DFT results

According to DFT (PBE), tetragonal La$_3$FeAl$_2$O$_9$ in P4/mmm (-1.5% axial strain in the [001] direction) (remark: doubtful: the k-mesh, or the interpolation on it, may be too coarse) has a net moment of 0.2 μB per atom.
According to DFT (PBEsol), zinc-blende InSb in F-43m (+2% biaxial strain in the (001) plane) has a volume of 35 Å³ per atom. As measured, unstrained InSb (F-43m) has a volume of 33.85 Å³/atom (diffraction).
At the DFT (PBEsol) level, B20 MnSi shows a lattice constant a of 4.472 Å, a density of 6.168 g/cm³, a mean distance to the nearest neighbour of 2.260 Å, a shortest distance from Si to its first shell of neighbours of 2.260 Å and a longest distance from Si to its first shell of neighbours of 2.764 Å. In experiments on it, a = 4.557 Å (cubic) and the density is 5.9 g/cm³ (given as specific gravity).
At the DFT-LDA level, trigonal Sn$_2$Si$_6$C$_7$Ge in P3m1 (+2.4% (0001) biaxial strain, out-of-plane dimension fixed) shows a density of states within about 0.4 eV of the Fermi level of 0.093 states/eV per atom and a mean in-plane stress, positive in tension of 8.522 GPa.
According to DFT (PBE), orthorhombic Cr$_3$SiP in Pnma has a lattice constant a of 8.955 Å, a lattice constant b of 2.984 Å and a lattice constant c of 9.161 Å.
According to DFT (PBEsol), trigonal AuBiS$_2$ in P3m1 has a density of states within about 0.2 eV of the Fermi level of 0.258 states/eV per atom and a mean Fermi velocity of 5.357 10⁵ m/s.
At the DFT (PBE) level, cubic Ba$_2$ScSbO$_6$ in Fm$\bar{3}$m shows a density of 6.265 g/cm³, a mean distance to the nearest neighbour of 2.214 Å, a lattice constant a of 8.290 Å and a mean distance from the Sc site to its 6 nearest neighbours of 2.123 Å. As measured, it has a = 8.2 Å (powder X-ray diffraction). As measured, Ba2ScSbO6 (tetragonal) has a density of 6.54 g/cm³.
At the optB88-vdW level, orthorhombic CoAuAg$_2$ in Pmm2 shows an energy of formation of 0.3 eV per atom.